DFT results

[PBE] CsCl-type AgLa [Pm-3m], +2% biaxial strain in the (001) plane (remark: without LO-TO splitting): highest optical phonon frequency at Γ = 94 cm^-1
[PET-OMAD-S (machine-learned potential)] ordered PbS0.25Se0.25Te0.5 [Pmm2] (remark: without LO-TO splitting): highest optical phonon frequency at Γ = 165 cm^-1
[PBEsol] ScTaC2 [R-3m], +0.8% isotropic strain within the (0001) plane (remark: without LO-TO splitting): highest optical phonon frequency at Γ = 706 cm^-1
[non-SCC DFTB (tight binding)] beta-tridymite SiO2 [P63/mmc] (remark: without LO-TO splitting): highest optical phonon frequency at Γ = 1277 cm^-1; vs measured: SiO2 (P42/mnm): highest zone-centre phonon = 966.2 cm⁻¹ (Raman)
[vdW-DF-cx] NiAs-type NiTe, +1% isotropic strain within the (0001) plane (remark: without LO-TO splitting): highest optical phonon frequency at Γ = 217 cm^-1
[PET-MAD-S 1.6 (machine-learned potential)] Ta2Cl [C2/m] (remark: without LO-TO splitting): highest optical phonon frequency at Γ = 244 cm^-1
[PBE] MoAl3 [I4/mmm] (remark: without LO-TO splitting): highest optical phonon frequency at Γ = 366 cm^-1
[SevenNet-l3i5 (machine-learned potential)] ordered Ga0.625Al0.375As0.5Sb0.5 [Cm] (remark: without LO-TO splitting): highest optical phonon frequency at Γ = 313 cm^-1